First-principles data

Calculations on tetragonal Ti2RuNiBi2 (space group I-42d, no. 122) with r2SCAN yield an average volume per atom of 19.4 Å³/atom. Experiment gives unstrained BeO (P63mc) a refractive index of 1.71 (average index). With r2SCAN, we obtain for BeO (space group P42/mnm) (+3% biaxial strain in the (100) plane, other dimensions held) a strong-absorption edge at α = 10 × 10⁴ cm⁻¹ of 8.228 eV, a reflectance R at λ = 589 nm of 6.375 %, a n(589 nm) of 1.675, a k at 589 nm of 0.000, a n(193 nm) of 1.825 and a k at 193 nm of 0.000. With HISS, we obtain for tetragonal HfTiNi2Ge4 (space group P4mm, no. 99) a computed Eg of 0.00 eV. With r2SCAN, we obtain for V4W (space group R-3m) (at 4.5 GPa) an electronic density of states near the Fermi level (within about 0.2 eV) of 1.349 states/eV per atom. With SevenNet-0 (machine-learned potential), we obtain for rhombohedral ZnGd3O (space group R-3m, no. 166) a modulus of rigidity (Hill average) of 37.34 GPa, a polycrystalline Young's modulus (Hill) of 98.33 GPa, a highest Γ-point phonon frequency of the simulation cell of 340.3 cm⁻¹, a ν_VRH of 0.317, an aggregate compressional wave velocity VP of 4.074 km s⁻¹ and a speed of sound (shear waves, polycrystal) of 2.109 km s⁻¹. With rVV10, we obtain for trigonal TiSnTaTe6 (space group P3m1, no. 156) an electronic density of states near the Fermi level (within about 0.2 eV) of 0.739 states/eV per atom. With PBEsol, we obtain for trigonal Cr4Co2CAs (space group P-3m1, no. 164) (in the unit cell of Cr4Zn2CAs) a speed of sound (shear waves, polycrystal) of 2.842 km s⁻¹ and a Debye temperature from elastic wave velocities of 414.3 K. With LDA, we obtain for Sr2In6Pb (space group P-3m1) (remark: doubtful: it includes the strain energy of another functional's geometry) a formation enthalpy of -0.34 eV/atom. In the lab, PuNi3 (R-3m) shows a = 5, c = 24.35 Å (diffraction) and a density of 11.8 g/cm³ (PuNi3 type, rhombohedral, X-ray). Calculations on PuNi3 (space group R-3m) with PBEsol yield a cell parameter a of 4.857 angstrom, a length of lattice vector c of 23.90 angstrom, a D_calc of 12.86 g/cm³ and a mean nearest-neighbour (NN) spacing of 2.512 angstrom. With r2SCAN, we obtain for trigonal YAgTe2 (space group P-3m1, no. 164) a modulus of rigidity (Hill average) of 18.59 GPa, a polycrystalline Young's modulus (Hill) of 49.74 GPa, a C11 of 82.33 GPa, a C12 of 36.36 GPa and a C13 of 34.78 GPa. Calculations on cubic Ga4As3Sb (space group P-43m, no. 215) with WC yield a modulus of rigidity (Hill average) of 36.27 GPa, a polycrystalline Young's modulus (Hill) of 90.96 GPa, a C11 of 95.99 GPa, a C12 of 44.45 GPa, a C44 of 45.60 GPa and a ν_VRH of 0.254. With r2SCAN, we obtain for tetragonal Rh3Pd5 (space group I-4m2, no. 119) a D_calc of 12.03 g/cm³, a mean nearest-neighbour (NN) spacing of 2.720 angstrom, a cell parameter a of 3.868 angstrom, a length of lattice vector c of 15.51 angstrom and an average distance from the Pd site to its 12 nearest neighbors of 2.741 angstrom.